Q: What does WC give for CuTlTe2 [P-4m2, #115]?
A: The shear modulus (Hill average) is 15.24 GPa, the Young's modulus (Hill average) is 40.98 GPa, the elastic constant C11 is 66.43 GPa, the elastic constant C12 is 27.27 GPa, the elastic constant C13 is 38.05 GPa and the elastic constant C33 is 55.68 GPa.

Task: estimate the LAK result for TiMoN2 [P6_3/mmc, #194] (strained +0.75% in shear between [1-100] and [0001]).
Answer: density of states within about 0.2 eV of the Fermi level 0.421 states/eV per atom

As measured, FeBr2 (P-3m1) has an ordered moment of 4.2 μB (for Fe, 4.2 K).
Task: estimate the rVV10+SOC result for CdI2-type FeBr2 [P-3m1] (spins parallel).
Answer: density of states within about 0.4 eV of the Fermi level 0.858 states/eV per atom, largest spin moment on one atom 3.462 μB and largest orbital moment on one atom, in size 0.117 μB

Q: What does EAM (force field) give for CoFe [P-3m1, #164]?
A: The elastic constant C44 is 59.66 GPa, the Poisson's ratio (Hill average) is 0.338, the longitudinal speed of sound in a polycrystal is 5.774 km/s, the transverse speed of sound in a polycrystal is 2.860 km/s and the elastic Debye temperature is 425.0 K.

Q: What does r2SCAN give for CaPtAl4Ge2 [R-3m]?
A: The density is 5.110 g/cm³, the mean distance to the nearest neighbour is 2.612 Å, the lattice constant a is 4.145 Å, the lattice constant c is 32.00 Å and the mean distance from the Pt site to its 8 nearest neighbours is 2.548 Å.

Q: What does LDA give for ZrICl [P-1, #2]?
A: The hole mass (harmonic mean over directions) is 0.923 m_e.

Task: estimate the r2SCAN result for PdPt2Si4 [R-3m, #166].
Answer: density 9.064 g/cm³, mean distance to the nearest neighbour 2.484 Å, lattice constant a 3.857 Å, lattice constant c 25.98 Å and mean distance from the Pt site to its 8 nearest neighbours 2.509 Å

Task: estimate the rMS-RPBEl result for Rh3Co5 [I-4m2, #119].
Answer: density of states within about 0.2 eV of the Fermi level 0.975 states/eV per atom, spin polarisation near the Fermi level -27.87 % and largest spin moment on one atom 2.020 μB

Q: What does MS2 give for strontium metasilicate [Pm-3m, #221] (remark: doubtful)?
A: The hole mass (harmonic mean over directions) is 0.909 m_e.

Task: estimate the HSE06 result for Nb2Rh2InSb [I-42d, #122].
Answer: volume 19 Å³/atom

Measurements on unstrained AgInS2 (I-42d) find a volume of 24.16 Å³/atom (diffraction).
Task: estimate the CHGNet 0.3.0 (machine-learned potential) result for tetragonal silver indium sulfide (-1.5% strain applied along the [110] axis).
Answer: volume 25 Å³/atom

Task: estimate the RPA@PBEsol result for FeCo3Si2 [Cm] (Cm order with 53% unlike pairs) (remark: doubtful: it includes the strain energy of another functional's geometry).
Answer: energy relative to the C2/m order with 47% unlike pairs 49.05 meV/atom

Q: What does HSEsol give for ordered BaCuCrTe0.5S2.5 [Pm, #6]?
A: The net moment is 0.5 μB/atom.

Q: What does r2SCAN give for Rb2LiCrI6 [P-3m1] (-2.25% biaxial strain in the (0001) plane, other dimensions held)?
A: The net moment is 0.3 μB/atom.

Q: What does LAK give for Ba2SnWS6 [Pmn21] (remark: doubtful: it includes the strain energy of another functional's geometry)?
A: The energy of formation is -1.3 eV/atom.

Q: What does PBEsol give for Lu2CN2O2 [P63/mmc] (on the lattice of In2CN2O2)?
A: The elastic constant C13 is 114.2 GPa, the elastic constant C33 is 287.6 GPa, the elastic constant C44 is 5.58 GPa and the Poisson's ratio (Hill average) is 0.425.